First-principles data

compound & space group & system & experiment & method & result \\
\hline
ordered Hg0.2Cd0.8Te & Cm, monoclinic & lattice fixed to that of HgZn4Te5 & unstrained Hg0.2Cd0.8Te (alloy, F-43m): band gap = 1.05 eV (300 K, optical transmission) & PBEsol & calculated direct band gap 0.611 eV \\
Co4Ni3Cu & P2/m, monoclinic & +1% strain applied along the [010] axis & - & SevenNet-l3i5 (machine-learned potential) & energy difference ΔE with respect to the unstrained lattice 0.881 meV atom⁻¹; stress along the uniaxial loading direction (positive for tension) 2.536 GPa \\
TiPt2S3Se3 & P3m1, trigonal & -1.6% (0001) biaxial strain & - & rev-vdW-DF2 & volume 20 Å3/atom \\
LaYO3 & P-6m2, hexagonal & +0.8% (0001) biaxial strain & - & MACE-MPA-0+D3(BJ) (machine-learned potential) & volume 21 Å3/atom \\